In the lab, LiH (Fm-3m) at ambient pressure shows a Poisson's ratio of 0.086 (polycrystal, 298 K, 6Li isotope, ultrasound), a longitudinal speed of sound of 10.05 km/s (polycrystal, 298 K, 7Li isotope, ultrasound), a transverse speed of sound of 6.75 km/s (polycrystal, 298 K, 7Li isotope, ultrasound) and a Debye temperature of 1083 K (300 K, from elastic constants, from ultrasonic elastic constants). Calculations on LiH [Fm-3m] (at 5 GPa) with PBEsol yield a ν (Hill average) of 0.113, an isotropic aggregate V_P of 11.73 km s⁻¹, a polycrystalline transverse sound velocity of 7.750 km s⁻¹ and an elastic Debye temperature θ_D of 1319 K.
Calculations on half-Heusler ScNiSb with PBEsol yield a ν (Hill average) of 0.239, an isotropic aggregate V_P of 5.576 km s⁻¹, a polycrystalline transverse sound velocity of 3.267 km s⁻¹ and an elastic Debye temperature θ_D of 408.9 K.
Calculations on cobalt sulfarsenide (CoAsS) [#198] with PBEsol yield a ν (Hill average) of 0.202, an isotropic aggregate V_P of 6.922 km s⁻¹, a polycrystalline transverse sound velocity of 4.232 km s⁻¹ and an elastic Debye temperature θ_D of 579.2 K.
With PBEsol, we obtain for MgCu2-type HfMo2 a ν (Hill average) of 0.352, an isotropic aggregate V_P of 5.105 km s⁻¹, a polycrystalline transverse sound velocity of 2.437 km s⁻¹ and an elastic Debye temperature θ_D of 314.2 K.
When PbTe (Fm-3m) is measured, the Poisson's ratio is 0.28 (300 K, from measured sound speeds, ultrasonic pulse-echo), the longitudinal speed of sound is 2807 m/s, the transverse speed of sound is 1600 m/s (NaCl type) and the Debye temperature is 176.7 K (rock salt, 0 K, from elastic constants, ultrasonic wave velocity). With LDA, we obtain for rock-salt PbTe [Fm-3m] a ν (Hill average) of 0.249, an isotropic aggregate V_P of 3.211 km s⁻¹, a polycrystalline transverse sound velocity of 1.855 km s⁻¹ and an elastic Debye temperature θ_D of 192.0 K.
When CsBr (Pm-3m) is measured, the Poisson's ratio is 0.27, the longitudinal speed of sound is 2.491 km/s (CsCl type, single crystal, 286 K, Hill average of single-crystal constants, ultrasonic pulse), the transverse speed of sound is 1.408 km/s (CsCl type, single crystal, 298 K, Hill average of single-crystal constants, ultrasonic pulse) and the Debye temperature is 136.8 K (CsCl structure, 293 K, from elastic constants, Hill average of single-crystal constants). Calculations on CsCl-type cesium bromide with PBEsol yield a ν (Hill average) of 0.250, an isotropic aggregate V_P of 2.482 km s⁻¹, a polycrystalline transverse sound velocity of 1.433 km s⁻¹ and an elastic Debye temperature θ_D of 140.9 K.
With PBEsol, we obtain for ordered Cd0.25Zn0.75O [#215] a ν (Hill average) of 0.396, an isotropic aggregate V_P of 5.383 km s⁻¹, a polycrystalline transverse sound velocity of 2.231 km s⁻¹ and an elastic Debye temperature θ_D of 321.6 K.
With PBEsol, we obtain for rock-salt SrS [Fm-3m] a ν (Hill average) of 0.233, an isotropic aggregate V_P of 5.160 km s⁻¹, a polycrystalline transverse sound velocity of 3.044 km s⁻¹ and an elastic Debye temperature θ_D of 336.6 K.
With r²SCAN, we obtain for WV2 [#227] a ν (Hill average) of 0.322, an isotropic aggregate V_P of 5.831 km s⁻¹, a polycrystalline transverse sound velocity of 2.991 km s⁻¹ and an elastic Debye temperature θ_D of 413.2 K.
With r²SCAN+rVV10, we obtain for HgF2 [Fm-3m] a ν (Hill average) of 0.411, an isotropic aggregate V_P of 3.861 km s⁻¹, a polycrystalline transverse sound velocity of 1.498 km s⁻¹ and an elastic Debye temperature θ_D of 208.9 K.
Calculations on MgAuSb [#216] with PBEsol yield a ν (Hill average) of 0.343, an isotropic aggregate V_P of 3.722 km s⁻¹, a polycrystalline transverse sound velocity of 1.822 km s⁻¹ and an elastic Debye temperature θ_D of 216.2 K.
With PBEsol, we obtain for cadmium aluminate (CdAl2O4) [#227] (using the ZnAl2O4 cell parameters) a ν (Hill average) of 0.411, an isotropic aggregate V_P of 7.929 km s⁻¹, a polycrystalline transverse sound velocity of 3.086 km s⁻¹ and an elastic Debye temperature θ_D of 492.1 K.
Measurements on KI (Fm-3m) find a Poisson's ratio of 0.289 (rock salt, single crystal, 295 K, Hill average of single-crystal constants, ultrasonic pulse), a longitudinal speed of sound of 2.57 km/s (298 K), a transverse speed of sound of 1.375 km/s (rock salt, single crystal, 300 K, Hill average of single-crystal constants, ultrasonic pulse) and a Debye temperature of 131 K (NaCl structure, 298 K, from elastic constants). Calculations on KI [Fm-3m] with PET-OMAD-S (machine-learned potential) yield a ν (Hill average) of 0.307, an isotropic aggregate V_P of 2.464 km s⁻¹, a polycrystalline transverse sound velocity of 1.300 km s⁻¹ and an elastic Debye temperature θ_D of 123.5 K.
With r²SCAN, we obtain for Ru2CuAl [#25] a ν (Hill average) of 0.349, an isotropic aggregate V_P of 5.957 km s⁻¹, a polycrystalline transverse sound velocity of 2.868 km s⁻¹ and an elastic Debye temperature θ_D of 405.6 K.
With PBEsol, we obtain for Nowotny–Juza lithium zinc phosphide a ν (Hill average) of 0.190, an isotropic aggregate V_P of 6.186 km s⁻¹, a polycrystalline transverse sound velocity of 3.828 km s⁻¹ and an elastic Debye temperature θ_D of 507.1 K.
In experiments on KCl (Fm-3m), the Poisson's ratio is 0.28 (298 K, adiabatic, Hill average of single-crystal elastic constants, ultrasonic), the longitudinal speed of sound is 3.946 km/s (rock salt, 298 K, Hill average from single-crystal elastic constants, ultrasonic pulse), the transverse speed of sound is 2.182 km/s (rock salt, 298 K, Hill average from single-crystal elastic constants, ultrasonic pulse) and the Debye temperature is 224 K (273 K, from elastic constants). With PBEsol, we obtain for rock-salt KCl [Fm-3m] a ν (Hill average) of 0.272, an isotropic aggregate V_P of 3.973 km s⁻¹, a polycrystalline transverse sound velocity of 2.224 km s⁻¹ and an elastic Debye temperature θ_D of 235.8 K.